DFT results

Q: What does r2SCAN+D3(BJ)-ATM+SOC give for HfTa4Nb5 (P4/mmm)?
A: The density of states within about 0.2 eV of the Fermi level is 1.400 states/eV per atom.

Task: estimate the r2SCAN+rVV10 result for monoclinic MgV2O2F8 (C2/m).
Answer: energy of formation -3.14 eV/atom

Q: What does HSE12s give for triclinic Cu4Ge2Se5S (P1)?
A: The volume is 21.3 Å³/atom.

Q: What does DFT (PBEsol) give for a (10-10)-oriented trigonal Hf2ZrC2N surface (P-3m1) (8.4 Å thick)?
A: The density of states within about 0.2 eV of the Fermi level is 0.546 states/eV per atom.

Q: What does HSE06+D3(BJ) give for hexagonal platinum telluride (PtTe2) (P6_3mc) (remark: doubtful: it includes the strain energy of another functional's geometry)?
A: The energy of formation is -0.45 eV/atom.
Experimentally, PtTe2 (P-3m1) has a formation enthalpy of -81 kJ/mol (powder, 298.15 K, calorimetry).

Task: estimate the AM05 result for the (100) surface of Ti2Mo3Si4 (P21/c) (12.3 Å film).
Answer: density of states within about 0.2 eV of the Fermi level 0.733 states/eV per atom

Q: What does HSE06 hybrid DFT give for tetragonal Ho-Au compound HoAu2 (I4/mmm) (remark: doubtful)?
A: The density of states within about 0.2 eV of the Fermi level is 0.290 states/eV per atom and the spin polarisation near the Fermi level is 0.84 %.

Q: What does optB88-vdW give for tetragonal Au-Sn compound Au8Sn (I4/mmm) (remark: doubtful: it includes the strain energy of another functional's geometry)?
A: The energy of formation is 0.04 eV/atom.